First-principles data

| compound | symmetry | system | experiment | theory | remark | volume per atom [Å3/atom] |
|---|---|---|---|---|---|---|
| PbO2 | Fm-3m | at 3 GPa | PbO2 (P42/mnm) at ambient pressure: volume = 13.88 Å³/atom (diffraction) | GGA-PBEsol | - | 12.4 |
| orthorhombic Mn-Fe-Pt-Ni compound MnFe₃PtNi | Pmm2, No. 25 | at 7.5 GPa | - | r²SCAN | doubtful | 12.4 |
| tetragonal Sr₂ScNbO₆ (strontium scandium niobium oxide) | I4/m, No. 87 | - | - | vdW-DF2 | - | 14.0 |
| orthorhombic MgHg₂Hf₃Ti₃Ag₃ | Cmm2, No. 35 | uniaxial strain ∥ [010]: +0.5% | - | r²SCAN | - | 19.2 |
| rhombohedral Ga | R-3m, No. 166 | - | Ga (Cmcm): volume = 18.68 Å³/atom (257 K, diffraction) | PET-OMAD-S (machine-learned potential) | - | 17.8 |
| Ta2TiSiC4 | P3m1 | P3m1 order with 20% unlike pairs | - | MACE-MPA-0 (machine-learned potential) | - | 13.0 |
| cubic NiPt₃Si₈ (nickel platinum silicide) | Pm-3m, No. 221 | biaxially strained by +2.4% in the (110) plane | - | AM05 | - | 15.4 |
| rhombohedral Y₃Sc₃Al₂N₈ (yttrium scandium aluminum nitride) | R3m, No. 160 | - | - | PET-OMAD-S (machine-learned potential) | - | 11.6 |
| monoclinic Li₂CdSiS₂Te₂ | C2, No. 5 | - | - | r²SCAN | - | 25.1 |
| tetragonal ordered MnAl₀.₅Ga₀.₅ | P4/mmm, No. 123 | - | - | HSE | doubtful | 15.9 |
| Ta5Nb3 | P4/mmm | - | - | PET-OMAD-S (machine-learned potential) | - | 17.6 |
| YNiIn | P63/mmc | - | - | PET-OMat-S (machine-learned potential) | - | 20.7 |
| hexagonal Ti₂Se (titanium selenide) | P6₃/mmc, No. 194 | - | Ti2Se (Pnnm): volume = 16.46 Å³/atom (diffraction) | optPBE-vdW | - | 17.9 |
| monoclinic ordered ScNbFeSi₀.₅Ge₁.₅ | Cm, No. 8 | - | - | r²SCAN | - | 15.8 |
| tetragonal K₂NiBr₄ (potassium nickel bromide) | I4/mmm, No. 139 | - | - | DFT-LDA | doubtful | 26.6 |
| tetragonal ordered LiBr₀.₅I₀.₅ | P4/mmm, No. 123 | - | - | r²SCAN | - | 23.9 |
| trigonal TaMo₂Se₂Te₄ | P3m1, No. 156 | - | - | DFT-LDA | - | 23.6 |
| monoclinic ordered Y₂Sn₂.₅Ge₀.₅ | C2/m, No. 12 | - | - | r²SCAN | - | 26.5 |
| orthorhombic Zr-Sc-Rh-In compound Zr₃Sc₃Rh₄In₆ | Amm2, No. 38 | - | - | PET-OMat-S (machine-learned potential) | - | 20.2 |
| NbMoS4 | R3m | at 1.5 GPa | - | rev-vdW-DF2 | - | 17.8 |
| trigonal Ga₅AlP₄Sb₂ | P3m1, No. 156 | - | - | r2SCAN0 | - | 22.6 |
| orthorhombic Cs₃H₂F | Cmmm, No. 65 | - | - | r²SCAN | - | 30.0 |
| hexagonal NaBeAs (sodium beryllium arsenide) | P6₃/mmc, No. 194 | biaxially strained by +1% in the (10-10) plane | unstrained NaBeAs (P63/mmc): volume = 18.85 Å³/atom (diffraction) | r²SCAN | - | 19.0 |
| orthorhombic ordered Sn₀.₂₅Ge₀.₁₂₅Si₀.₆₂₅ | Imm2, No. 44 | - | - | PET-MAD-S 1.6 (machine-learned potential) | - | 24.0 |
| trigonal InB₂N₂Sb | P3m1, No. 156 | - | - | rev-vdW-DF2 | - | 14.4 |
| tetragonal Cu₄Si (copper silicide) | I4/m, No. 87 | uniaxial strain ∥ [110]: -1% | - | HSE | - | 11.9 |
| Sc3Fe2Co6Ni | R-3m | - | - | PET-OMat-S (machine-learned potential) | - | 13.3 |
| NaAgCdSeS | P3m1 | +1.5% uniaxial strain along [1-100] | - | r²SCAN | - | 23.0 |
| tetragonal MgTe (magnesium telluride) | P4₂/mnm, No. 136 | uniaxial strain ∥ [100]: +1% | unstrained MgTe (P63mc): volume = 33.00 Å³/atom (diffraction) | WC | - | 34.8 |
| rhombohedral PbAl₂ZrO₆ (lead aluminum zirconium oxide) | R32, No. 155 | - | - | r²SCAN | - | 10.5 |
| orthorhombic V-Mo-Pt compound VMoPt₁₄ | Imm2, No. 44 | - | - | r²SCAN | - | 15.2 |
| rhombohedral Mg₂HfBiO₆ (magnesium hafnium bismuth oxide) | R3, No. 146 | biaxially strained by +2.4% in the (0001) plane | - | PET-MAD-S 1.6 (machine-learned potential) | - | 12.3 |